First-principles data

When Ti3Pt4Sb4 (space group Amm2) is calculated with r²SCAN, the volume per atom is 21.3 Å^3/atom.

When sodium titanium disulfide (space group R-3m, #166) (j: 0.0, double counting: fixed, kelvin: 600) is calculated with PBEsol+DMFT at 600 K with J = 0 eV and a fixed double counting, paramagnetic, the mass enhancement m*/m from DFT+DMFT is 1.4, the DMFT-calculated electronic heat capacity coefficient per f.u. is 12.8 mJ/(mol K²), the largest long-lived local moment along one axis in paramagnetic DMFT is 0.3 μ_B and the largest equal-time local moment ⟨m_z²⟩^(1/2) from dynamical mean-field theory (DMFT) is 1.44 μ_B.

We ran r²SCAN on KNaMnO2 (space group Cccm, #66) and found that its max. atomic moment is 3.77 μ_B, its magnetisation μ0M is 0.00 T and its energy of the lowest non-ferromagnetic order relative to the ferromagnetic state is -197 meV per magnetic atom.

When RbTi3O5N (space group C2/m) is calculated with r2SCAN+rVV10, the volume per atom is 13.7 Å^3/atom.

We ran HSE06 on RbBa2Nb3O10 (space group P4/mmm, #123) and found that its calculated smallest direct band-gap energy Eg,dir is 3.23 eV.

We ran r2SCAN+rVV10 on Cs2Zn3Si2Se8 (space group C2) and found that its volume per atom is 25.7 Å^3/atom.

We ran r2SCAN+rVV10 on Ba2OIBr (space group Ima2) and found that its volume per atom is 33.3 Å^3/atom.

We ran r²SCAN on Li7TmPt2 (space group R-3m, #166) (remark: 4f moments left out) and found that its net magnetic moment μ is 0.00 μB per atom.

When aluminum thiophosphate (space group I-4, #82) is calculated with r2SCAN+rVV10, the formation energy per atom is -0.69 eV atom⁻¹.

When KMgNbOF5 (space group P4mm, #99) is calculated with r²SCAN, the volume per atom is 15.0 Å^3/atom.

When Cs3Bi (space group Fm-3m) is calculated with a fit to the RPA's screening (on r2SCAN's bands), the screening wavenumber is 1.05 Å⁻¹.

We ran r2SCAN+U on Na3CrO4 (space group I-42m) and found that its formation energy per atom is -1.94 eV atom⁻¹.

When cadmium hydroxide (space group Pmn21, #31) is calculated with r2SCAN+D4, the volume per atom is 9.7 Å^3/atom. Experimentally, Cd(OH)2 (Cm) has a volume of 9.85 Å³/atom (diffraction).

We ran HSEsol on Rb2AlS2I (space group Cmmm, #65) and found that its net magnetic moment μ is 0.00 μB per atom.

When BaPb2F6 (space group I4/mmm, #139) is calculated with r²SCAN, the volumetric mass density is 6.79 g/cc, the formation energy with respect to competing phases is 6 meV atom⁻¹ and the cohesive energy (E_coh) is 4.53 eV atom⁻¹.

We ran r²SCAN on K2Sr2NCl3 (space group R-3m) and found that its net magnetic moment μ is 0.00 μB per atom.

We ran r2SCAN+rVV10 on Na2SrCdAs2 (space group Pmc21) and found that its compression modulus is 40 GPa.

We ran r2SCAN+U on LiCoPO4 (space group Cc) and found that its calculated band gap is 4.10 eV. Experiment gives LiCoPO4 (Pnma) an optical gap of 4.6 eV (powder, main absorption edge in diffuse reflectance).

When ZrFe4Co6Cu (space group P4/mmm, #123) is calculated with PBE, the max. atomic moment is 2.84 μ_B, the magnetisation μ0M is 1.51 T, the magnitude of the spin polarisation P at the Fermi energy is 51 % and the energy of the lowest non-ferromagnetic order relative to the ferromagnetic state is 188 meV per magnetic atom.

When Gd2Mn2I (space group P63/mmc, #194) is calculated with r2SCAN+rVV10, the volumetric mass density is 7.30 g/cc, the cohesive energy (E_coh) is 3.86 eV atom⁻¹ and the electronic density of states at the Fermi level N(EF) is 0.35 per eV per atom.

When La2Co (space group P-3m1) is calculated with r²SCAN, the max. atomic moment is 1.68 μ_B, the magnetisation μ0M is 0.25 T and the magnitude of the spin polarisation P at the Fermi energy is 2 %.

We ran r2SCAN+rVV10 on gold(III) fluoride (space group Cmcm, #63) and found that its calculated band gap is 0.49 eV.

We ran HSE06 on KCu3S2 (space group P-3m1, #164) and found that its calculated smallest direct band-gap energy Eg,dir is 2.83 eV, its volumetric mass density is 3.26 g/cc and its formation energy with respect to competing phases is -57 meV atom⁻¹. In the lab, KCu3S2 (CsAg3S2 type, C2/m) shows a density of 4.46 g/cm³ (X-ray density, X-ray diffraction). In the lab, KCu3S2 (C2/m) shows a band gap of 1.46 eV (powder, UV-vis absorption).

When Th2N2Te (space group I4/mmm, #139) is calculated with r2SCAN+rVV10, the compression modulus is 87 GPa.

We ran r2SCAN+U on Cs6V2Br5F7 (space group P4/mmm, #123) and found that its calculated band gap is 1.13 eV.

When LiScS2 (space group R-3m, #166) is calculated with r²SCAN, the G is 39 GPa and the elastic modulus (E) is 97 GPa.

We ran r²SCAN on Rb2AuF4 (space group I4/mmm, #139) and found that its formation energy per atom is -2.10 eV atom⁻¹.

We ran r2SCAN+U on Li4AlCr3O8 (space group P2/m, #10) and found that its volumetric mass density is 4.11 g/cc and its formation energy with respect to competing phases is 1 meV atom⁻¹.

We ran r2SCAN+U+rVV10 on MnNbI6 (space group P312, #149) and found that its volume per atom is 36.5 Å^3/atom.

We ran r2SCAN0 on Ba4Cd3O4S3 (space group P63mc, #186) and found that its band-gap energy (hybrid DFT, r2SCAN0) is 4.02 eV.

When CsCuCoF6 (space group C2/c, #15) is calculated with r2SCAN+U, the volumetric mass density is 4.47 g/cc and the formation energy with respect to competing phases is -4 meV atom⁻¹.

We ran r2SCAN+rVV10 on RbPdAuS2 (space group C2/m, #12) and found that its net magnetic moment μ is 0.00 μB per atom.